Within r2SCAN, WRuIr2 (space group I4/mmm) is found to have an atomic volume of 14.4 Å³ per atom.

Within HSE06+D3, HP1-silicon disulfide (+0.8% axial strain in the [010] direction) is found to have an atomic volume of 24.0 Å³ per atom. Experiment gives unstrained SiS2 (I-42d) a volume of 21.34 Å³/atom (diffraction).

Within HSE06, NiCoAl (space group Cmcm) (remark: doubtful) is found to have an atomic volume of 11.7 Å³ per atom.

Within r2SCAN, TiSiC2 (space group P6_3mc) ((10-10) biaxial strain, ε = -4.5%) is found to have an atomic volume of 11.0 Å³ per atom.

Within PBEsol, MgZn5S4Se2 (space group P3m1) ((0001) biaxial strain, ε = +1%) is found to have an atomic volume of 21.0 Å³ per atom.

Within PET-OMat-S (machine-learned potential), CaIrRuGe2 (space group I-4m2) is found to have an atomic volume of 18.4 Å³ per atom.

TaPdCu (space group P-6m2) was studied in EAM (force field), where its atomic volume equals 15.3 Å³ per atom.

Within r2SCAN, Zr4ZnAg3In4 (space group Imm2) is found to have an atomic volume of 20.3 Å³ per atom.

Within HSE06, ZnWO4 (space group P2/c) (+1% uniaxial strain along [010]) is found to have an atomic volume of 11.1 Å³ per atom. In the lab, unstrained ZnWO4 (P2/c) shows a volume of 11.07 Å³/atom (293 K, diffraction).

Within HSE06, Ba3Zn2Sb4 (space group C2/m) is found to have an atomic volume of 33.7 Å³ per atom.

Ni4Mg3In5 (space group P-43m) was studied in r2SCAN, where its atomic volume equals 19.1 Å³ per atom.

TaRu5Si4 (space group P4/mmm) ((110) biaxial strain, ε = -0.75%) was studied in r2SCAN+SOC, where its atomic volume equals 12.9 Å³ per atom.

BaZrO3 (space group I4/mcm) was studied in r2SCAN+SOC, where its atomic volume equals 14.9 Å³ per atom. When BaZrO3 (Pm-3m) is measured, the volume is 14.73 Å³/atom (diffraction).

Within CHGNet 0.3.0 (machine-learned potential), HfSc3Co2 (space group Fmm2) is found to have an atomic volume of 18.4 Å³ per atom.

Sc2ZnIn (space group Fm-3m) was studied in rVV10, where its atomic volume equals 20.9 Å³ per atom.

Within r2SCAN+D3(BJ)-ATM, Ba4Au (space group Pm-3m) is found to have an atomic volume of 55.6 Å³ per atom.